Simulation summary

| crystal | symmetry | system | functional | result | observed |
|---|---|---|---|---|---|
| Ti6In2O | Fm-3m | - | DFT-r2SCAN | shear modulus (Hill average) 59.05 GPa; Young's modulus (Hill average) 154.7 GPa; elastic constant C11 171.5 GPa; elastic constant C12 117.5 GPa; elastic constant C44 98.91 GPa | - |
| CaBi2ZrO6 | R3 | - | DFT-PBEsol | shear modulus (Hill average) 30.92 GPa; Young's modulus (Hill average) 83.32 GPa; elastic constant C11 163.6 GPa; elastic constant C12 111.8 GPa; elastic constant C13 52.70 GPa | - |
| perovskite potassium tantalate | - | initial space group: Pm-3m | DFT (LDA) | shear modulus (Hill average) 134.8 GPa; Young's modulus (Hill average) 335.7 GPa; elastic constant C11 495.6 GPa; elastic constant C12 81.85 GPa; elastic constant C44 100.5 GPa | shear modulus 124 GPa, Young's modulus 316 GPa, C11 434.4 GPa (cubic perovskite, single crystal, Brillouin scattering), C12 102.7 GPa (cubic perovskite, single crystal, Brillouin scattering), C44 99 GPa (cubic perovskite, single crystal, Brillouin scattering) |
| AgHg2InTe4 | I-42m | - | DFT-r2SCAN | shear modulus (Hill average) 14.02 GPa; Young's modulus (Hill average) 37.75 GPa; elastic constant C11 51.96 GPa; elastic constant C12 35.39 GPa; elastic constant C13 35.68 GPa; elastic constant C33 51.58 GPa | - |
| Ba2Zn2OSe2F2 | I4/mmm | - | DFT (LDA) | shear modulus (Hill average) 36.50 GPa; Young's modulus (Hill average) 95.26 GPa; elastic constant C11 136.8 GPa; elastic constant C12 87.13 GPa; elastic constant C13 57.23 GPa | - |
| LaYPdZn | F-43m | - | PET-MAD-S 1.6 (machine-learned potential) | shear modulus (Hill average) 16.01 GPa; Young's modulus (Hill average) 44.26 GPa; elastic constant C11 84.11 GPa; elastic constant C12 52.20 GPa; elastic constant C44 16.04 GPa; Poisson's ratio (Hill average) 0.383 | - |
| Ga3P2As | Imm2 | - | PET-OMAD-S (machine-learned potential) | shear modulus (Hill average) 42.43 GPa; Young's modulus (Hill average) 106.5 GPa; Poisson's ratio (Hill average) 0.255; Vickers hardness (empirical estimate) 6.407 GPa; longitudinal speed of sound in a polycrystal 5.310 km/s; transverse speed of sound in a polycrystal 3.045 km/s | - |
| Ba2SeS2 | Cmc2_1 | - | DFT-PBEsol | shear modulus (Hill average) 17.50 GPa; Young's modulus (Hill average) 45.99 GPa; highest zone-centre vibration of the computed cell 291.5 cm⁻¹; energy of mixing from Ba2Se3 and Ba2S3 in the Cmc21 structure -1.216 meV/atom; Poisson's ratio (Hill average) 0.314; longitudinal speed of sound in a polycrystal 3.668 km/s | - |
| CsLaLuF7 | Amm2 | - | DFT-PBEsol | shear modulus (Hill average) 20.19 GPa; Young's modulus (Hill average) 53.83 GPa; Poisson's ratio (Hill average) 0.333; longitudinal speed of sound in a polycrystal 3.949 km/s; transverse speed of sound in a polycrystal 1.977 km/s | - |
| V4SiSnC2 | P-6m2 | - | PET-MAD-S 1.6 (machine-learned potential) | shear modulus (Hill average) 90.57 GPa; Young's modulus (Hill average) 231.1 GPa; elastic constant C11 280.9 GPa; elastic constant C12 102.4 GPa; elastic constant C13 138.2 GPa; elastic constant C33 229.0 GPa | - |
| In2CdF4 | I4/mmm | - | vdW-DF2 | shear modulus (Hill average) 12.72 GPa; Young's modulus (Hill average) 31.55 GPa; elastic constant C11 54.42 GPa; elastic constant C12 33.56 GPa; elastic constant C13 9.91 GPa | - |
| Ta2AlW6Ti3 | Imm2 | - | MACE-MPA-0 (machine-learned potential) | shear modulus (Hill average) 80.94 GPa; Young's modulus (Hill average) 215.0 GPa; highest zone-centre vibration of the computed cell 298.5 cm⁻¹; energy of mixing from TaW2Ti and AlW2Ti in the Imm2 structure 13.74 meV/atom; Poisson's ratio (Hill average) 0.328; longitudinal speed of sound in a polycrystal 4.781 km/s | - |
| ZrPtIn5 | P4/mmm | - | PET-MAD-S 1.6 (machine-learned potential) | shear modulus (Hill average) 22.34 GPa; Young's modulus (Hill average) 61.14 GPa; elastic constant C11 116.0 GPa; elastic constant C12 49.54 GPa; elastic constant C13 65.07 GPa; elastic constant C33 106.5 GPa | - |
| ordered Ba0.5Sr0.5F | R-3m | - | PET-MAD-S 1.6 (machine-learned potential) | shear modulus (Hill average) 19.70 GPa; Young's modulus (Hill average) 49.86 GPa; elastic constant C11 62.24 GPa; elastic constant C12 20.19 GPa; elastic constant C13 20.39 GPa; elastic constant C33 73.24 GPa | - |
| strontium thioaluminate | I422 | - | PET-OMAD-S (machine-learned potential) | shear modulus (Hill average) 23.27 GPa; Young's modulus (Hill average) 58.29 GPa; elastic constant C11 60.38 GPa; elastic constant C12 22.26 GPa; elastic constant C13 20.59 GPa; elastic constant C33 119.4 GPa | - |
| YAuInGa4 | P4/mmm | - | SevenNet-0 (machine-learned potential) | shear modulus (Hill average) 8.43 GPa; Young's modulus (Hill average) 24.22 GPa; elastic constant C11 80.19 GPa; elastic constant C12 55.07 GPa; elastic constant C13 55.78 GPa; elastic constant C33 83.81 GPa | - |